DFT results

Q: What does r2SCAN+SOC give for silver thorium gold selenide (Ag2ThAu2Se4) in C2/m (remark: doubtful: it includes the strain energy of another functional's geometry)?
A: The formation energy is -0.6 eV/atom.

Task: estimate the r2SCAN+D3(BJ) result for intermetallic MgZrGa6 in P4/mmm.
Answer: formation energy -0.3 eV/atom

Task: estimate the r2SCAN result for intermetallic Nb6MoRh in Cmmm.
Answer: formation energy -0.2 eV/atom

Task: estimate the SG4 result for Mo2H in I41/amd.
Answer: formation energy 0.1 eV/atom

Q: What does HSE06 give for TiAl3-type TaPd3 (remark: doubtful: it includes the strain energy of another functional's geometry)?
A: The formation energy is -0.6 eV/atom.
As measured, it has a formation enthalpy of -144.4 kJ/mol (direct synthesis calorimetry at 1473 K).

Task: estimate the r2SCAN+D3(BJ)-ATM result for NaLi2VS2Se2 in Cmm2.
Answer: formation energy -1.2 eV/atom

Task: estimate the PBEsol+SOC result for TaHfCN in R3m (remark: doubtful: it includes the strain energy of another functional's geometry).
Answer: formation energy -1.2 eV/atom

Task: estimate the PET-OMat-S (machine-learned potential) result for intermetallic Mg3Ti2Ru in P4/mmm.
Answer: formation energy -0.1 eV/atom

Q: What does r2SCAN give for BaSrHfPtO6 in Cm?
A: The formation energy is -2.7 eV/atom.

Q: What does PET-MAD-S 1.6 (machine-learned potential) give for ordered HfSi0.25Ge0.75 in Pm?
A: The formation energy is -0.7 eV/atom.

Q: What does vdW-DF3-opt2 give for Cs2H2FBr3 in Fmm2?
A: The formation energy is -1.5 eV/atom.

Task: estimate the LAK result for WMoPt2 in I4/mmm.
Answer: formation energy -0.2 eV/atom

Q: What does SOGGA give for Ga2Al2N3P in Cm?
A: The formation energy is -0.6 eV/atom.

Task: estimate the r2SCAN+D3(BJ)-ATM result for intermetallic LaAuZnGa2 in I-4m2.
Answer: formation energy -0.7 eV/atom

Q: What does SCAN give for HfVSi2O7 in C2 (remark: doubtful: it includes the strain energy of another functional's geometry)?
A: The formation energy is -3.2 eV/atom.

Task: estimate the rev-vdW-DF2 result for LaYMn2Os2P4 in C222 (remark: doubtful: it includes the strain energy of another functional's geometry).
Answer: formation energy -0.8 eV/atom

Q: What does MS2 give for silver gold selenide (Ag3AuSe2) in R-3c (remark: doubtful: it includes the strain energy of another functional's geometry)?
A: The formation energy is 0.0 eV/atom.
As measured, Ag3AuSe2 (I4132) has a formation enthalpy of -77.17 kJ/mol (powder, 298.15 K, EMF of solid-state galvanic cells).

Task: estimate the PET-OMat-S (machine-learned potential) result for HfZr2Ti3Al6 in C2/m.
Answer: formation energy -0.4 eV/atom

Q: What does MACE-MPA-0 (machine-learned potential) give for intermetallic TiCoNiAl3 in I4/mmm?
A: The formation energy is -0.6 eV/atom.

Task: estimate the PET-OMAD-S (machine-learned potential) result for titanium niobium carbide (TiNbC2) in P-6m2.
Answer: formation energy -0.5 eV/atom

Task: estimate the PBEsol result for ZrSiC2 in Pmn21.
Answer: formation energy -0.2 eV/atom

Task: estimate the PET-MAD-S 1.6 (machine-learned potential) result for Ba5SnS6 in C2/m.
Answer: formation energy -2.1 eV/atom

Q: What does BEEF-vdW give for V2Nb2CN in P3m1?
A: The formation energy is -0.6 eV/atom.

Q: What does PBEsol give for MoWSe2Te2 in P-6m2 (remark: doubtful: it includes the strain energy of another functional's geometry)?
A: The formation energy is -0.3 eV/atom.